Al4SbAs3 (space group P-43m), ε_[001] = +3%, uniaxial
functional: GW (G0W0 from PBE)
theoretical Eg (direct): 1.208 eV

Hf3Ta3Al6C10 (space group P-3m1)
functional: SevenNet-l3i5 (machine-learned potential)
ΔEf: -0.5 eV per atom

MgZn5O6 (space group P-4m2), uniaxially strained by +1.5% along [100], zero transverse strain
functional: rigid-ion Morse (force field)
energy difference ΔE with respect to the unstrained lattice: 1.761 meV per atom
uniaxial stress σ (positive in tension): 3.175 GPa

ZnAl4 (space group Ccce)
functional: PBEsol
remark: doubtful: the k-mesh, or the interpolation on it, may be too coarse
density of states within about 0.2 eV of the Fermi energy: 0.379 states/eV per atom

Y2AuAlSe5 (space group P3m1)
functional: PBEsol
remark: doubtful: it includes the strain energy of another functional's geometry
ΔEf: -1.1 eV per atom

Al2SeS (space group P-6m2), on the lattice of Ga2SeS
functional: PBE+D3(BJ)
electron effective mass: 0.62 m₀

2H-GaSb
functional: PBE+D3(BJ)
average volume per atom: 29 Å³/atom

SnBiSbTe4, sheet
functional: PBE
lattice parameter a: 4.401 Å
mean distance to the closest neighbouring atom: 3.100 Å
thickness excluding van der Waals radii: 11.22 Å

Ni5Cu3In4 (space group P3m1), ε_[0001] = +1%, uniaxial
functional: SevenNet-0 (machine-learned potential)
average volume per atom: 14 Å³/atom

TiGeSi (space group Pmc21)
functional: PBEsol
average volume per atom: 15 Å³/atom

TiVO4 (space group P21/c)
functional: TPSS
density of states within about 0.4 eV of the Fermi energy: 0.351 states/eV per atom
spin polarisation of the electronic states near the Fermi level: 97.05 %
highest spin magnetic moment among all atomic sites: 0.960 μ_B

Sn4As3 (space group R-3m), ε_[1-100] = +2.4%, uniaxial
functional: optB88-vdW
energy difference ΔE with respect to the unstrained lattice: 3.547 meV per atom
uniaxial stress σ (positive in tension): 1.591 GPa

GdScO3 (space group P3m1)
functional: PBE
hole eff. mass (directional harmonic avg.): 0.984 m₀
highest spin magnetic moment among all atomic sites: 6.761 μ_B

ZrMo3Si8 (space group C222)
functional: SevenNet-l3i5 (machine-learned potential)
remark: without LO-TO splitting
highest phonon wavenumber at q = 0 (without LO–TO splitting): 418 cm-1

LaPO4 (space group Cmcm)
functional: PBE
average volume per atom: 12 Å³/atom
experiment: LaPO4 (P21/c): volume 12.66 Å³/atom (diffraction)

SrCl2 (space group I41/amd)
functional: PBE
remark: doubtful: it includes the strain energy of another functional's geometry
ΔEf: -2.5 eV per atom
experiment: SrCl2 (Fm-3m): formation enthalpy -829 kJ/mol (298 K)